Simulation summary

Task: estimate the SevenNet-l3i5+D3(BJ) (machine-learned potential) result for GeSnSiN4 (Pm).
Answer: formation enthalpy -0.4 eV atom⁻¹

Q: What does DFT (PBE) give for MoHfC(112̄0) surface (P3m1) (6.3 Å film)?
A: The surface energy σ is 2.7 J/m².

Task: estimate the PET-OMat-S+D3(BJ) (machine-learned potential) result for a sheet of WMoSe2Te2 (Pmn21) (2 layers).
Answer: cleavage energy 0.5 J/m²

Task: estimate the HSE03 result for CuPt-type In₀.₅Ga₀.₅As(112̄0) surface (10.4 Å film).
Answer: conduction band minimum below the vacuum level 4.0 eV

Task: estimate the MACE-MPA-0+D3(BJ) (machine-learned potential) result for Li4SrCaNb4O14 (Amm2).
Answer: average volume per atom 12 A^3/atom

Task: estimate the DFT (PBEsol) result for a (110)-oriented film of AlNi (about 8 Å thick, with Mn for the outermost Al).
Answer: work function 4.8 eV

Task: estimate the DFT (PBEsol) result for Ta substituting for Zr in Ti₅Zr (P6̄m2) (1 in 4).
Answer: density of states within about 0.4 eV of the Fermi energy 1.229 states/eV per atom

Q: What does DFT-LDA give for a (110)-oriented film of BaTe (about 10 Å thick)?
A: The conduction band minimum below the vacuum level is 2.8 eV.

Q: What does HSE03 give for a 2D sheet of WSSe (P3m1) (1 layer) (remark: doubtful)?
A: The conduction band minimum below the vacuum level is 4.0 eV.

Task: estimate the SevenNet-l3i5 (machine-learned potential) result for Bi substituting for Mo (next to 6 Se) in MoSeTe (P6̄m2) (1 in 8) (remark: doubtful: it includes the strain energy of another functional's geometry).
Answer: substitution energy E_sub 3.1 eV

Task: estimate the r2SCAN+D3(BJ) result for TlRbTe(010) surface (Pnma) (7.7 Å film).
Answer: ionisation energy 4.0 eV

Task: estimate the r2SCAN+rVV10 result for SnSb₂Te₄ (R3̄m).
Answer: calculated widest gap in the density of states around E_F 0.382 eV and calculated highest occupied to lowest unoccupied eigenvalue gap 0.382 eV

Task: estimate the DFT (PBE) result for ordered Hf₀.₅Zr₀.₅C (R3̄m) (remark: doubtful).
Answer: density of states within about 0.4 eV of the Fermi energy 0.142 states/eV per atom

Q: What does DFT (PBEsol) give for L12-ordered AgAu₃(111) surface (9.4 Å film)?
A: The surface energy σ is 1.0 J/m².

Task: estimate the DFT (PBEsol) result for RhTi (R3̄m).
Answer: average volume per atom 15 A^3/atom
Measurements on RhTi (P4/mmm) find a volume of 14.95 Å³/atom (diffraction).

Q: What does DFT (PBE) give for O substituting for N in ScN (I4/mmm) (under -3% of biaxial strain in the (001) plane, 1 in 16)?
A: The substitution energy E_sub is -3.2 eV.